Simulation summary

| Crystal | Space group | Case | Theory | Remark | Result | expt. |
|---|---|---|---|---|---|---|
| monoclinic CoKGe₂O₆ | C2/c | - | PBE+U | - | magnetic moment 0.00 μB/atom | - |
| layered hexagonal ScN | - | - | revPBE+D3(BJ)-ATM | doubtful | static dielectric constant 30.1 | ScN (Fm-3m): static permittivity 29.5 (film, spectroscopic ellipsometry) |
| delta-VN | - | - | GGA-PBEsol | - | lattice constant a 4.076 Å; density 6.370 g/cm³; mean distance to the nearest neighbour 2.038 Å; shortest distance from V to another atom 2.038 Å | a = 4.137 Å (fcc), density 6.13 g/cm³ (rock-salt (B1), theoretical density from lattice constant) |
| tetragonal ZrPbO₃ | P4mm | - | B3LYP | - | computed band gap 3.67 eV | - |
| tetragonal Pt₃Fe₃TaSc | P4̄m2 | - | PET-OMat-S (machine-learned potential) | - | bulk modulus 118 GPa | - |
| Ti₂CSn MAX phase | P6₃/mmc | - | GGA-PBE | - | density 6.240 g/cm³; mean distance to the nearest neighbour 2.351 Å; lattice constant a 3.177 Å; lattice constant c 13.79 Å; mean distance from the Ti site to its 3 nearest neighbours 2.144 Å | density 6.4 g/cm³ (theoretical density from lattice parameters), a = 3.164, c = 13.69 Å (211 MAX phase, hexagonal, powder, 300 K, synchrotron XRD) |
| orthorhombic ordered Sn₀.₅Ge₀.₅ScSbS₄ | C222 | +3% isotropic strain within the (001) plane | PET-OMat-S (machine-learned potential) | - | energy relative to the unstrained cell 10.92 meV/atom; mean in-plane stress, positive in tension 2.425 GPa | - |
| rhombohedral NiPdSi₄ | R3̄m | - | GGA-PBE | - | density of states within about 0.2 eV of the Fermi level 0.343 states/eV per atom | - |
| tetragonal Co₄Sc₄Ge₇ | I4/mmm | - | GGA-PBE | - | largest spin moment on one atom 0.000 μB | - |
| rhombohedral YSc₄N₅ | R3̄m | - | MACE-MPA-0 (machine-learned potential) | - | volume 12.2 Å³/atom | - |
| AgSn3 | P-6m2 | - | GGA-PBE | - | lowest optical phonon at the zone centre (negative if imaginary) 24.51 cm⁻¹ | - |
| tetragonal Ni₂CoFe₂ | I4mm | - | PET-OMat-S (machine-learned potential) | - | volume 11.2 Å³/atom | - |
| cubic TiO₂ | Fd3̄m | at 1.5 gigapascals | MS2 | doubtful | hole mass (harmonic mean over directions) 1.377 m_e | TiO2 (anatase, I41/amd) at ambient pressure: hole mass 0.8 m_e (298 K) |
| orthorhombic Gd₂GeAs₂ | Ibam | - | PBE+U | - | magnetic moment 2.89 μB/atom | - |
| MnP-type PtGe | Pnma | - | GGA-PBEsol | - | volume 16.2 Å³/atom | volume 16.08 Å³/atom (diffraction) |
| Ca2H2ClBr | P4mm | -1% biaxial strain in the (001) plane | PET-MAD-S 1.6+D3(BJ) (machine-learned potential) | - | energy relative to the unstrained cell 0.724 meV/atom; mean in-plane stress, positive in tension -0.662 GPa | - |